When Ga2S5Sn2 (Pna21) is calculated with BLYP, the lattice constant a is 13.232 Å, the lattice constant b is 6.683 Å and the lattice constant c is 11.324 Å. When it is measured, a = 12.41, b = 6.22, c = 10.88 Å (diffraction, on the paper's own axes).
We ran revPBE on post-perovskite calcium iridate and found that its lattice constant a is 3.222 Å, its lattice constant b is 9.961 Å and its lattice constant c is 7.389 Å. Measurements on CaIrO3 (Cmcm) find a = 3.136, b = 9.882, c = 7.299 Å (205 K, diffraction, on the paper's own axes).
When B3Ba6BiS12 (P21/c) is calculated with rev-vdW-DF2, the lattice constant a is 12.871 Å, the lattice constant b is 21.080 Å, the lattice constant c is 8.336 Å and the cell angle β is 101.48 degrees.
We ran B3LYP on rock-salt hafnium(III) nitride and found that its lattice constant a is 4.562 Å. In the lab, it shows a = 4.52 Å (fcc).
We ran vdW-DF3-opt2 on δ-molybdenum mononitride (P63mc) and found that its lattice constant a is 5.716 Å and its lattice constant c is 5.648 Å. When it is measured, a = 5.725, c = 5.608 Å (hexagonal, superstructure cell with doubled axes).
We ran r²SCAN on rock-salt lead monotelluride (Fm-3m) and found that its lattice constant a is 6.538 Å. When it is measured, a = 6.452 Å (cubic, 298 K).
We ran B3LYP on α-aluminum(III) oxide and found that its lattice constant a is 4.779 Å and its lattice constant c is 13.061 Å. When it is measured, a = 4.758, c = 12.991 Å (α).
We ran LDA on Ba2O11Te2V2 (P21/m) and found that its lattice constant a is 7.309 Å, its lattice constant b is 7.538 Å, its lattice constant c is 9.371 Å and its cell angle β is 93.43 degrees.
We ran GGA-PBEsol on tetragonal rutile tin(IV) oxide and found that its lattice constant a is 4.770 Å and its lattice constant c is 3.211 Å. Measurements on it find a = 4.737, c = 3.186 Å (rutile, diffraction).
We ran SCAN on Ga3Ge2O10Pr3S3 (P-62c) and found that its lattice constant a is 10.089 Å and its lattice constant c is 7.395 Å.
When half-Heusler MnNiSb (F-43m) is calculated with RPBE, the lattice constant a is 5.970 Å. As measured, it has a = 5.945 Å (295 K, powder X-ray diffraction).
When sodium lutetium sulfide (NaLuS2) (R-3m) is calculated with rVV10, the lattice constant a is 3.911 Å and the lattice constant c is 19.810 Å. Experiment gives it a = 3.885, c = 19.87 Å (α-NaFeO2 type, X-ray diffraction).
We ran LDA on fluorite CdF2 (Fm-3m) and found that its lattice constant a is 5.297 Å. Experiment gives CdF2 (Fm-3m) a = 5.39 Å (cF12).
When orthorhombic palladium diselenide is calculated with optB88-vdW, the lattice constant a is 5.876 Å, the lattice constant b is 5.991 Å and the lattice constant c is 7.573 Å. As measured, it has a = 5.72, b = 5.8, c = 7.67 Å (diffraction, on the paper's own axes).
When europic fluoride (EuF3) (Pnma) is calculated with PBE+D3, the lattice constant a is 6.660 Å, the lattice constant b is 7.066 Å and the lattice constant c is 4.410 Å. In experiments on it, a = 6.623, b = 7.018, c = 4.396 Å (293 K, X-ray diffraction, on the paper's own axes).
We ran GGA-PBE on CdCs2Ge3S8 (P212121) and found that its lattice constant a is 7.579 Å, its lattice constant b is 13.681 Å and its lattice constant c is 17.357 Å. Experimentally, CdCs2Ge3S8 (P212121) has a = 7.419, b = 12.51, c = 17.084 Å (293 K, diffraction, on the paper's own axes).
We ran PBE0 on InKO6Te2 (Pnma) and found that its lattice constant a is 13.477 Å, its lattice constant b is 5.837 Å and its lattice constant c is 8.514 Å. Experimentally, it has a = 13.304, b = 5.834, c = 8.251 Å (298 K, diffraction, on the paper's own axes).
We ran B3LYP on tetragonal dimolybdenum nitride and found that its lattice constant a is 4.270 Å and its lattice constant c is 8.004 Å. As measured, it has a = 4.21, c = 8.06 Å (tetragonal).
When baghdadite (Ca3O9Si2Zr) is calculated with PBE0, the lattice constant a is 7.376 Å, the lattice constant b is 10.201 Å, the lattice constant c is 10.433 Å and the cell angle β is 91.16 degrees.
We ran B3LYP on Ge3Mo5 (P63/mcm) and found that its lattice constant a is 7.505 Å and its lattice constant c is 5.141 Å.
When B20 iron monogermanide (P213) is calculated with optB86b-vdW, the lattice constant a is 4.629 Å. When FeGe (P213) is measured, a = 4.701 Å (cubic B20, 290 K).
When thallium vanadium sulfide (Tl3VS4) (I-43m) is calculated with GGA-PBEsol, the lattice constant a is 7.443 Å. When it is measured, a = 7.497 Å (cubic).
We ran HSE06+D3 on hauerite (MnS2) (Pa-3) (remark: D3 may have made this false) and found that its lattice constant a is 6.001 Å. Experiment gives MnS2 (Pa-3) a = 6.1 Å (cubic).
We ran B3LYP on double perovskite AgBr6Cs2Tl and found that its lattice constant a is 11.476 Å. Experimentally, it has a = 11.08 Å.